DFT-r2SCAN gives CaPtSi (calcium platinum silicide) (P2_13) a share of sunlight that a flat surface absorbs of 47 %, a plasmonic quality −ε1/ε2 at 633 nm of 0.00, a reflectance at 633 nm of 56 % and a transmittance of daylight through a film 10 nm thick of 25 %.
harmonic phonons (r2SCAN, with PBEsol+U's Born charges) predicts that HoMnO3 (Pnma) (element: O) has a lowest optical phonon at Γ (negative if imaginary) by r2SCAN of 80 cm⁻¹, a highest phonon at Γ without the LO shift by r2SCAN of 640 cm⁻¹, a lowest phonon among the waves that double the cell (negative if imaginary) by r2SCAN of 70 cm⁻¹, a most imaginary phonon (negative, or 0 if there is none) by r2SCAN of 0 cm⁻¹, a top of the phonon spectrum by r2SCAN of 684 cm⁻¹ and a mean phonon frequency by r2SCAN of 335 cm⁻¹. In the lab, HoMnO3 (Pnma) shows a highest zone-centre phonon of 615 cm⁻¹ (powder, polarized micro-Raman at room temperature).
DFT-PBEsol gives VTa3BC3 (Cmcm) an energy of formation of -0.74 eV/atom.
DFT-PBEsol predicts that NaHf2N3 (sodium hafnium nitride) (Immm) has a net moment of 0.00 μB/atom.
r2SCAN+D4 predicts that WO6S (Pc) has a volume of 14.6 Å³/atom.
DFT-r2SCAN gives the Pt-Cd-In compound Pt3CdIn2 (P6/mmm) an energy of formation of -0.53 eV/atom.
DFT-HSE06 gives pseudowollastonite (CaSiO3) (C2/c) a computed least direct gap of 6.54 eV.
DFT-r2SCAN gives Mg2B3C (Pmm2) a least plasma energy over polarisations of 5.78 eV, a share of sunlight that a flat surface absorbs of 37 %, a plasmonic quality −ε1/ε2 at 633 nm of 0.62, a reflectance at 633 nm of 53 %, a transmittance of daylight through a film 10 nm thick of 62 % and a contrast of the reflectance between polarisations at 633 nm of 47 points.
isotropic Eliashberg theory in PBEsol gives the Hf-Os compound HfOs (Pm-3m) a superconducting temperature by isotropic Eliashberg theory of 0.0 K.
DFT-r2SCAN predicts that RaBaSn2O6 (radium barium tin oxide) (P-6m2) has a hole mass in the heaviest direction of 13.67 mₑ, a holes' distance to the next band at their edge of 0.08 eV, an electrons' least distance to the next band, among the states near their edge of 0.73 eV, a holes' least distance to the next band, among the states near their edge of 0.00 eV, a distance from the electrons' edge to the other spin's of 0.00 eV and a distance from the holes' edge to the other spin's of 0.00 eV.
r2SCAN+rVV10 predicts that NaMnBi (P63mc) has a largest atomic moment of 4.39 μB, a magnetisation of 0.00 T and a lead of parallel spins over the best other order of -64.9 meV per magnetic atom. Experiment gives NaMnBi (PbFCl type, P4/nmm) an ordered moment of 4.58 μB (for Mn, extrapolated to 0 K).
r2SCAN+rVV10 predicts that PbICl (Pnma) has a lowest optical vibration at Γ of 14 cm⁻¹, a highest vibration at Γ, with the longitudinal shift of 205 cm⁻¹ and a mean frequency of the polar vibrations of 36 cm⁻¹.
DFT-r2SCAN gives LiSnN (lithium tin nitride) (P6_3mc) a density of 4.97 g/cm³, an energy above competing phases of 74 meV/atom and a cohesive energy of 3.45 eV/atom.
DFT-r2SCAN predicts that the Li-Ti-Ir compound LiTiIr2 (P4/mmm) has a net moment of 0.00 μB/atom.
r2SCAN+rVV10 gives CsRb2I6Br (C2/m) a net moment of 0.00 μB/atom.
HSE06, on the structure from r2SCAN+rVV10, of the electrons alone, at long wavelengths predicts that rubidium tetraiodozincate (P2_1/m) has a birefringence in HSE06 of 0.022 and a refractive index in HSE06 of 1.786.
r2SCAN with independent particles and HSE06's gap, where absorption reaches 1 per μm gives SrTiP2O8 (C2/c) a photon energy at which absorption reaches 1 per μm of 4.59 eV.
DFT-r2SCAN predicts that MoTl3O3F3 (R3) has a net moment of 0.00 μB/atom.
DFT-r2SCAN predicts that the K-Ag-Cd compound K2Ag2Cd (R-3m) has a net moment of 0.00 μB/atom.
HSE06+D3 predicts that KLuZnS3 (potassium lutetium zinc sulfide) (Cmcm) has a volume of 22.5 Å³/atom.
DFT-r2SCAN gives ScTiH4 (P4/mmm) a density of 3.31 g/cm³, an energy above competing phases of -4 meV/atom, a cohesive energy of 3.66 eV/atom and a states at Fermi level of 0.07 per eV per atom.
strained cells' stresses (r2SCAN) predicts that KSbS2 (C2/c) (temperature: 300, bands: hse06, carriers: holes, doping: 19) has a longitudinal modulus, as AMSET was given it of 31 GPa.
DFT-r2SCAN gives LiPtSb (lithium platinum antimonide) (Pnma) a width of the hyperbolic range of photon energy of 0.00 eV, a chroma C* of 10, a lightness L* of 79, a redness a* of 3, a yellowness b* of 10 and a least plasma energy over polarisations of 4.66 eV.
linear response in PBEsol gives the Ti-Mo-Ir compound Ti2MoIr (Fm-3m) an electron-phonon coupling λ of 0.50.